Simulation summary

According to revPBE, CdZnO2 (P3m1) (at 10 GPa) has a mean atomic volume of 14 Å³ per atom.
According to PET-OMAD-S (machine-learned potential), tetragonal CsKMgTe2 (P-4m2) has a C44 of 5.88 GPa, a Poisson's ratio ν_H in the Hill approximation of 0.341, a polycrystalline longitudinal sound velocity of 2.879 km s⁻¹, a shear sound speed (polycrystalline) of 1.415 km s⁻¹ and a Θ_D (elastic) of 137.6 K.
At the DFT-PBE level, tetragonal Y4Mn3Ga16 (P4/mmm) shows a mean atomic volume of 18 Å³ per atom.
According to DFT-PBE, rhombohedral Y2O3 (R-3m) has a density of 2.843 g cm⁻³, a ⟨d_NN⟩ of 2.055 angstrom, a lattice parameter a of 6.762 angstrom, a c lattice constant of 9.993 angstrom and an Y-site bond length averaged over the 3 nearest neighbours of 2.055 angstrom. Measurements on Y2O3 (cubic, Mn2O3 type, Ia-3) find a density of 5.01 g/cm³ (X-ray cell dimensions).
According to DFT-PBEsol, rhombohedral MgS2 (R-3m) (+3% [0001]/[1-100] shear strain) has a strain energy of 1.390 meV/atom and a tangential stress of 0.730 GPa.
At the DFT-PBEsol level, bcc Au shows a lattice parameter a of 3.243 angstrom.
According to rev-vdW-DF2, orthorhombic RbNb2O5 (Cmmm) has a mean atomic volume of 13 Å³ per atom.
According to PBE+D3(BJ), monoclinic CuBiBr2I2 (P2/m) (under 6 GPa pressure) has a lattice parameter a of 6.111 angstrom, a b-axis length of 3.913 angstrom, a c lattice constant of 6.739 angstrom, a density of 7.085 g cm⁻³, a ⟨d_NN⟩ of 2.772 angstrom and a distance from iodine to the closest atom in its first coordination shell of 2.699 angstrom.
At the DFT-PBEsol level, TiTaGe2Si2 (C2) (remark: doubtful: it includes the strain energy of another functional's geometry) shows a ΔH_f of -0.5 eV/atom.
According to PET-OMat-S (machine-learned potential), orthorhombic Ta3CN2 (Amm2) has a mean atomic volume of 12 Å³ per atom.
At the rev-vdW-DF2 level, trigonal ordered MoS1.25Se0.75 (P3m1) (+1% equibiaxial strain in (0001)) shows a mean atomic volume of 19 Å³ per atom.
According to DFT-PBEsol, tetragonal TaNiAl2 (I4/mmm) has a ΔH_f of -0.1 eV/atom.
According to DFT-r2SCAN, trigonal ordered In0.5Ga0.5P (P3m1) has a mean atomic volume of 23 Å³ per atom.
At the r2SCAN+D3(BJ) level, monoclinic HfZr2SnTe8 (Cm) shows a density of 6.630 g cm⁻³, a ⟨d_NN⟩ of 2.895 angstrom, a lattice parameter a of 15.11 angstrom, a b-axis length of 3.976 angstrom, a c lattice constant of 14.18 angstrom and a lattice parameter β (conventional cell) of 118.1 degrees.
At the SevenNet-l3i5+D3(BJ) (machine-learned potential) level, rhombohedral Cd3Hg4S4Se3 (R3m) shows a mean atomic volume of 27 Å³ per atom.
According to DFT-PBE, C54-TiSi2 has a mean atomic volume of 14 Å³ per atom. As measured, TiSi2 (Fddd) has a volume of 14.14 Å³/atom (diffraction).
According to DFT-PBE, orthorhombic TbYVC2 (Pnma) has a ΔH_f of -0.3 eV/atom.
According to MACE-MPA-0 (machine-learned potential), rhombohedral InGaCuO4 (R3m) has a mean atomic volume of 12 Å³ per atom.
According to r2SCAN+D3(BJ), trigonal ordered GaTe0.5Se0.5 (P-3m1) has a hole effective mass m_h* harmonically averaged over directions of 0.203 m0.
At the PET-OMat-S (machine-learned potential) level, monoclinic Mo3CrN4 (C2/m) shows a Voigt–Reuss–Hill shear modulus of 192.3 GPa, a Young's modulus E in the Hill approximation of 476.0 GPa, a Poisson's ratio ν_H in the Hill approximation of 0.238, a polycrystalline longitudinal sound velocity of 8.109 km s⁻¹, a shear sound speed (polycrystalline) of 4.757 km s⁻¹ and a Θ_D (elastic) of 737.0 K.
At the DFT-PBEsol level, tetragonal WO3 (P4/nmm) (under uniaxial strain of +1% in the [110] direction) shows a min. optical phonon freq. at Γ (imag. as negative) of -239.9 cm-1.
At the DFT-r2SCAN level, ferroelectric LiTaO3 (R3c) shows a ΔH_f of -3.0 eV/atom. As measured, LiTaO3 (R3c) has a formation enthalpy of -1416 kJ/mol (rhombohedral, powder, 298 K, oxide melt solution calorimetry with thermochemical cycle).
At the DFT-r2SCAN level, L12 TiAl3 shows a Poisson's ratio ν_H in the Hill approximation of 0.223, a polycrystalline longitudinal sound velocity of 7.993 km s⁻¹, a shear sound speed (polycrystalline) of 4.775 km s⁻¹ and a Θ_D (elastic) of 631.6 K. Experimentally, TiAl3 (I4/mmm) has a Poisson's ratio of 0.196 (ultrasonic pulse echo) and a Debye temperature of 681 K (single crystal, 295 K, from elastic constants, ultrasonic velocities).
At the EAM (force field) level, tetragonal TiCu (P4/nmm) (-4.5% equibiaxial strain in (001)) shows a strain energy of 12.42 meV/atom and an average in-plane normal stress (+ tensile, − compressive) of -2.426 GPa.